Calculations on As3 B5 P1 Sb1 (R3m) ((0001)-plane biaxial strain: -1%) with TASK yield a hole eff. mass (directional harmonic avg.) of 0.250 m_e.
Calculations on RhBiSe (P213) (+2% biaxial strain in the (111) plane) with DFT-r2SCAN yield an E$_{strained}$ − E$_{unstrained}$ of 9.493 meV atom⁻¹ and a ⟨σ$_{∥}$⟩ (tension positive) of 3.558 GPa.
With r2SCAN+rVV10, we obtain for B2 In1 N3 (P6$_{3}$/m) a volume of 11.0 Å^3/atom.
Calculations on O8 Pb5 Sn3 (I4mm) with DFT-PBEsol yield an enthalpy of formation of -1.25 eV atom⁻¹.
Calculations on Ag8In (I4/mmm) with DFT-r2SCAN yield a D$_{calc}$ of 10.14 g/cm3, an average distance from each atom to its closest neighbor of 2.884 Å, a lattice constant a of 8.718 Å, a lattice parameter c of 4.213 Å and an avg. NN distance at the In site (12 neighbors) of 2.947 Å.
With LDA (VWN), we obtain for Ni9 Pd2 Pt1 (P4/mmm) (at the lattice parameters of Fe$_{2}$PtNi$_{9}$) an electronic density of states near the Fermi level (within about 0.4 eV) of 1.550 states/eV per atom, a spin polarization near the Fermi level of -45.36 % and a largest on-site spin moment of 0.646 μ_B.
Calculations on F3 La1 (Pmmn) with DFT-PBEsol yield a volume of 12.9 Å^3/atom. When F3 La1 (P-3c1) is measured, the volume is 13.80 Å³/atom (diffraction).
With DFT-r2SCAN, we obtain for C8 Si6 Ta1 V1 (Pm) (+1.5% uniaxial deformation along [100]) an electronic density of states near the Fermi level (within about 0.4 eV) of 0.191 states/eV per atom, a spin polarization near the Fermi level of 2.85 %, a largest on-site spin moment of 0.790 μ_B, an E$_{strained}$ − E$_{unstrained}$ of 3.150 meV atom⁻¹ and a uniaxial stress (+ tensile, − compressive) of 6.136 GPa.
With DFT-PBEsol, we obtain for Cu3 Mn1 Ti4 (P4/mmm) a volume of 13.7 Å^3/atom.
With DFT-PBEsol, we obtain for K2 N4 Ti1 W1 (I-4) a computed bandgap of 1.98 eV.
Calculations on As1 Hf1 Mg2 O6 (R3) with SevenNet-0 (machine-learned potential) yield a C$_{44}$ of 44.97 GPa, a VRH Poisson's ratio of 0.251, a longitudinal sound speed in the polycrystalline material of 5.404 km/s, a S-wave velocity of the polycrystalline material of 3.116 km/s and an elastic-constant Debye temperature T$_{D}$ of 453.1 K.
Calculations on Co1 Ir1 Ru1 Ti1 (F-43m) with DFT-PBEsol yield an electronic density of states near the Fermi level (within about 0.2 eV) of 1.882 states/eV per atom, an average v$_{F}$ of 1.754 10⁵ m/s, a spin polarization near the Fermi level of -30.47 % and a largest on-site spin moment of 1.429 μ_B.